Simulation summary

Formula  Space group  Case  Functional  Remark  Result  experiment
rhombohedral KNbO3  R3m  In substituting for Nb, 1 in 7  r2SCAN meta-GGA  -  highest spin moment of any atom 0.167 Bohr magnetons  -
NdScO3  Pnma  -  mTASK  -  highest spin moment of any atom 2.868 Bohr magnetons  ordered moment 2.07 μB (for Nd, 0.5 K, powder neutron diffraction)
stannite Cu2HgGeS4  I-42m  Ni substituting for Hg, 1 in 4  DFT-LDA  -  highest spin moment of any atom 0.000 Bohr magnetons  -
CaHfV2O8  I-4m2  neutral vanadium vacancy defect (site 1 of 2), periodic cell with 36 atoms  DFT (PBEsol)  doubtful: two programs disagree under PBEsol  highest spin moment of any atom 0.758 Bohr magnetons  -
Cd4MnS4Se  I-4  -  DFT (PBEsol)  -  highest spin moment of any atom 4.128 Bohr magnetons  -
Ga6Al2N5P3  Pm  neutral Ga vacancy defect (site 2 of 6), periodic cell with 32 atoms  DD-RSH-CAM  -  highest spin moment of any atom 0.405 Bohr magnetons  -
FeOBr  P2/c  -  r2SCAN+rVV10  -  highest spin moment of any atom 3.932 Bohr magnetons  -
NpO2F2  R-3m  free-standing 2D crystal, 1 ML  rVV10+SOC  -  highest spin moment of any atom 0.890 Bohr magnetons; maximum absolute site-resolved orbital moment m_orb 1.868 Bohr magnetons  -
In3GaP4  R3m  neutral P vacancy defect (site 3 of 8), periodic cell with 48 atoms  r2SCAN meta-GGA  -  highest spin moment of any atom 0.111 Bohr magnetons  -
(001)-oriented FeTeO3F surface  P21/c  t_film = 6.2 Å  HSE12s  not the ground state  highest spin moment of any atom 4.111 Bohr magnetons  -
VTaO4  P2/c  -  r2SCAN meta-GGA  -  highest spin moment of any atom 1.635 Bohr magnetons  -
KAgSiF6  P312  Mg replacing Ag, substituted fraction x = 1/6  DFT (PBEsol)  doubtful: the result may have an error that comes from the set-up or the analysis  highest spin moment of any atom 0.158 Bohr magnetons  -
Mn4FeNi5  P2/m  -  r2SCAN meta-GGA  -  highest spin moment of any atom 2.980 Bohr magnetons  -
(110)-oriented Zr3Fe surface  P4/mmm  t_film = 9.0 Å  HSE06 hybrid DFT  doubtful  highest spin moment of any atom 2.417 Bohr magnetons  -
LiNi2IO6  R3  neutral I antisite on the Li site, periodic cell with 40 atoms  DFT (PBEsol)  -  highest spin moment of any atom 1.369 Bohr magnetons  -
WO3  P-421m  Au substituting for W, 12.5% Au  r2SCAN meta-GGA  -  highest spin moment of any atom 0.114 Bohr magnetons  -
(11-20)-oriented Na3SmBr6 surface  R-3  t_film = 3.7 Å  HSE06 hybrid DFT  -  highest spin moment of any atom 4.962 Bohr magnetons  -
CsMnO6At  P312  -  SOGGA  doubtful: the moment doesn't fit the electron count, so bands are partly filled on this k-mesh  highest spin moment of any atom 2.430 Bohr magnetons  -
BaSrBiSbO6  R3  Pb replacing Bi, substituted fraction x = 1/4  r2SCAN+rVV10  -  highest spin moment of any atom 0.175 Bohr magnetons  -
Ba2CuSi2O7  P-421m  -  r2SCAN+D4  -  highest spin moment of any atom 0.700 Bohr magnetons  -
(100)-oriented K2MnI5 surface  I4mm  t_film = 12.5 Å  r2SCAN meta-GGA  -  highest spin moment of any atom 4.174 Bohr magnetons  -
Fe2P2O7  -  (010) film, about 12 Å thick, with Sn for the outermost Fe  HISS  -  highest spin moment of any atom 3.619 Bohr magnetons  -
Mn2Ga2Se5  P-3m1  -  HSE06 hybrid DFT  not the ground state  highest spin moment of any atom 4.595 Bohr magnetons  -
Sr3PbCu2O6  C2  -  HSE12  doubtful  highest spin moment of any atom 0.641 Bohr magnetons  -